First-principles data

| crystal | symmetry | system | expt. | theory | remark | result |
|---|---|---|---|---|---|---|
| HfCO4 | P-1 | - | - | r2SCAN+rVV10 | - | average volume per atom 12.4 A^3/atom |
| AlSn2Se5F | C2/m | - | - | r2SCAN+rVV10 | - | calculated band gap Eg 0.89 eV |
| Ag2CoGe2Te5 | Pmma | - | - | r2SCAN+rVV10 | - | average volume per atom 25.3 A^3/atom |
| Fe3GaAl2 | Pmmm | - | - | r2SCAN meta-GGA | - | maximum magnetic moment on an individual atom 2.30 Bohr magnetons; Js 0.00 T; absolute value of the spin polarization at EF 0.00 % |
| Li19Sc4RhGe8 | F-43m | NSP calculation | - | r2SCAN meta-GGA | - | E_form -0.47 eV atom⁻¹ |
| MnCrVO6 | Pc | - | - | r2SCAN+U | - | maximum magnetic moment on an individual atom 2.52 Bohr magnetons; Js 0.00 T |
| Ge3N4 (germanium nitride) | P-43m | - | - | r2SCAN meta-GGA | - | average volume per atom 11.7 A^3/atom |
| Y2ScNi2Bi5 | I-42d | - | - | r2SCAN+rVV10 | - | net spin moment 0.00 μ_B/atom |
| stibnite (Sb2S3) | Pnma | - | volume 24.36 Å³/atom (diffraction) | r2SCAN+rVV10 | - | average volume per atom 26.1 A^3/atom |
| Fe2VSi(110) slab | Fm-3m | - | - | r2SCAN meta-GGA | - | surface energy per unit area 2.39 J/m² |
| Nb4P3N | P-31m | - | - | r2SCAN+rVV10 | - | average volume per atom 14.7 A^3/atom |
| Cs2TlFeF6 | Fm-3m | - | - | r2SCAN+U | - | E_form -2.73 eV atom⁻¹ |
| AlB2-type hafnium diboride | - | - | volume 9.90 Å³/atom (diffraction) | r2SCAN meta-GGA | - | average volume per atom 9.9 A^3/atom |
| Sr2ZnTl2Sn | Cm | - | - | r2SCAN meta-GGA | - | E_form -0.46 eV atom⁻¹ |
| B2O2S | P1 | - | - | r2SCAN meta-GGA | - | E_form -1.84 eV atom⁻¹ |
| In5BiSe | P21/m | - | - | r2SCAN+rVV10 | - | D_calc 7.23 g cm⁻³; energy relative to competing phases 49 meV/atom; cohesive energy Ec 2.79 eV atom⁻¹; DOS at the Fermi level 0.32 per eV per atom |
| AgSbS2 (silver antimony sulfide) | Fd-3m | - | - | r2SCAN meta-GGA | - | bulk modulus B0 70 GPa |
| CaYMn2O6 | Pmc21 | - | - | HSE06 hybrid DFT | - | calculated band gap Eg 0.00 eV |
| RbLuZnWO6 | P21 | - | - | r2SCANh | - | average volume per atom 13.8 A^3/atom |
| ordered Ba0.6Ca0.4O | P4 | - | - | r2SCAN meta-GGA | - | calculated Eg^dir 2.45 eV |
| InSnBSe5 | C2/m | - | - | r2SCAN+rVV10 | - | E_form -0.37 eV atom⁻¹ |
| PrPtSn | F-43m | - | - | r2SCAN meta-GGA | - | D_calc 9.59 g cm⁻³; energy relative to competing phases 122 meV/atom; DOS at the Fermi level 1.62 per eV per atom |
| Mn2Pd4As | P-4m2 | (112) surface | - | r2SCAN meta-GGA | - | work function φ 4.65 eV |
| CrTeI | I41md | - | - | HSE06 hybrid DFT | - | calculated band gap Eg 0.95 eV |
| Mg4(CN2)N2 | Pnma | (103) surface | - | r2SCAN meta-GGA | perhaps lowered by a distortion | surface energy per unit area 1.33 J/m² |
| Hf2Fe3Co | P63/mmc | - | - | revTPSS | - | D_calc 11.89 g cm⁻³; DOS at the Fermi level 0.91 per eV per atom |
| Ba3Sc4O9(10-12) slab | P-31c | - | - | r2SCAN meta-GGA | - | surface energy per unit area 1.12 J/m² |
| scheelite scandium vanadate | - | - | ScVO4 (zircon, I41/amd): bulk modulus 178 GPa (300 K, high-pressure powder XRD) | r2SCAN meta-GGA | - | bulk modulus B0 175 GPa |
| Cu5AlO4 | P-1 | - | - | r2SCAN meta-GGA | - | average volume per atom 10.6 A^3/atom |
| FeCoAg2 | P4/mmm | - | - | r2SCAN meta-GGA | the magnetic order is undecided | maximum magnetic moment on an individual atom 3.05 Bohr magnetons; Js 0.00 T; absolute value of the spin polarization at EF 0.00 %; E(lowest non-FM order) − E(FM) -1 meV per magnetic atom |
| BP | P63mc | - | BP (F-43m): volume 11.77 Å³/atom (diffraction) | r2SCAN meta-GGA | - | average volume per atom 11.7 A^3/atom |
| AgCuTh2N2Te2(101) slab | P-4m2 | - | - | r2SCAN meta-GGA | - | surface energy per unit area 0.77 J/m² |